zinc tin phosphide (ZnSnP2) (R3m, no. 160), keeping the ZnSnAs2 lattice by r²SCAN (remark: without LO-TO splitting) → highest optical phonon frequency at Γ 307 cm-1
cubic trivanadium silicide, +1.6% uniaxial deformation along [111], cell otherwise fixed by GGA-PBEsol (remark: without LO-TO splitting) → highest optical phonon frequency at Γ 353 cm-1
Ba3PtO4 (I4/mmm) by r²SCAN (remark: without LO-TO splitting) → highest optical phonon frequency at Γ 625 cm-1
CsBaCO3F (P-6m2, no. 187) by GGA-PBEsol (remark: without LO-TO splitting) → highest optical phonon frequency at Γ 1404 cm-1
Na2BaSrSb2 (P-4m2) by PET-OMAD-S (machine-learned potential) (remark: without LO-TO splitting) → highest optical phonon frequency at Γ 150 cm-1
Ga3AlBAs5 (Imm2, no. 44) by PET-MAD-S 1.6 (machine-learned potential) (remark: without LO-TO splitting) → highest optical phonon frequency at Γ 573 cm-1
rutile germanium dioxide (P42/mnm, no. 136), strained +1.5% in shear between [001] and [100] by GGA-PBEsol (remark: without LO-TO splitting) → highest optical phonon frequency at Γ 817 cm-1 [experimental value: unstrained GeO2 (rutile-type, P42/mnm): highest zone-centre phonon = 873 cm⁻¹ (300 K, micro-Raman spectroscopy)]
MgCd4S2Se3 (Imm2), -1.5% biaxial strain in the (001) plane by GGA-PBEsol (remark: without LO-TO splitting) → highest optical phonon frequency at Γ 334 cm-1
Nb2Ni (P63/mmc, no. 194) by HSE12s (remark: without LO-TO splitting) → highest optical phonon frequency at Γ 238 cm-1
Al3Y2GaN6 (P-6m2, no. 187) by GGA-PBEsol (remark: without LO-TO splitting) → highest optical phonon frequency at Γ 744 cm-1
ordered Sn0.6Si0.4 (Imm2, no. 44) by GGA-PBEsol (remark: without LO-TO splitting) → highest optical phonon frequency at Γ 376 cm-1
YLu3S8 (P1, no. 1), keeping the YSc3S8 lattice by r²SCAN (remark: without LO-TO splitting) → highest optical phonon frequency at Γ 554 cm-1
RuCo2Ni2 (R-3m, no. 166) by GGA-PBEsol (remark: without LO-TO splitting) → highest optical phonon frequency at Γ 294 cm-1
iron monoaluminide (FeAl) (Imma, no. 74), biaxially strained by +3% in the (001) plane, cell otherwise fixed by r²SCAN (remark: without LO-TO splitting) → highest optical phonon frequency at Γ 356 cm-1
ordered BaSe0.5Te0.5 (R-3m, no. 166) by GGA-PBEsol (remark: without LO-TO splitting) → highest optical phonon frequency at Γ 121 cm-1
CaCu2Al (R-3m, no. 166) by PET-OMAD-S (machine-learned potential) (remark: without LO-TO splitting) → highest optical phonon frequency at Γ 339 cm-1